Simulation summary

| Compound | Space group | System | Functional | Calculated direct gap E<sub>g</sub>,dir [eV] | measured |
|---|---|---|---|---|---|
| TaSbO5 | Pmmm | - | HSE06 | 2.788 | - |
| gallium nitride (GaN) | - | +1% [1-100] uniaxial strain | GW (G0W0 from PBE) | 2.468 | unstrained GaN (2H, P63mc): band gap = 3.44 eV (direct) |
| BaFCl | P4/nmm, #129 | biaxially strained by -1.5% in the (100) plane | HSE06@PBE | 6.809 | - |
| Cd2SeTe | P3m1 | -3% biaxial strain in the (0001) plane | HSE06 | 0.933 | - |
| 2H-tungsten diselenide | - | under biaxial strain of +3.6% in the (0001) plane, other dimensions fixed | LDA | 1.174 | unstrained WSe2 (2H, P63/mmc): smallest direct gap = 1.78 eV (single crystal, 117 K, A exciton series limit, n = 2 to 5, thickness above 200 nm, exciton absorption series) |
| KO<sub>4</sub>Cl | F-43m, #216 | - | GLLB-SC | 9.541 | KO4Cl (Pnma): band gap = 6.0 eV (approximate value) |
| ordered In<sub>0.25</sub>Al<sub>0.75</sub>N | P3m1, #156 | P = 6 GPa | GW (G0W0 from PBE) | 2.688 | - |
| tellurium (Te) | P3<sub>1</sub>21, #152 | - | r²SCAN | 0.505 | band gap = 0.33 eV (hexagonal) |
| Al<sub>2</sub>GaInSc<sub>8</sub>N<sub>12</sub> | P-1, #2 | biaxially strained by -1.5% in the (001) plane | LDA | 0.708 | - |
| Y<sub>2</sub>OTe<sub>2</sub> | P-6m2, #187 | - | HSEsol | 1.517 | - |
| MgCaS<sub>2</sub> | R-3m, #166 | - | HSE06@PBE | 4.640 | - |
| Mg<sub>2</sub>GeSiN<sub>4</sub> | Pc, #7 | - | PBEsol | 3.833 | - |
| ordered GaTe<sub>0.5</sub>Se<sub>0.5</sub> | P-6m2, #187 | P = 4 GPa | PBEsol+D3 | 0.214 | GaTe0.5Se0.5 (alloy, monoclinic, C2/m): band gap = 1.8 eV (nanostructure, photoluminescence) |
| willemite-II silicon nitride | - | - | PBEsol | 4.076 | Si3N4 (c (cubic), Fd-3m): band gap = 4.8 eV |
| SnIn<sub>2</sub>ZnO<sub>6</sub> | P-6m2, #187 | P = 15 GPa | HSE06 | 0.374 | - |
| Sc<sub>2</sub>Se<sub>2</sub>Te | - | ultrathin sheet | HSE06 | 1.957 | - |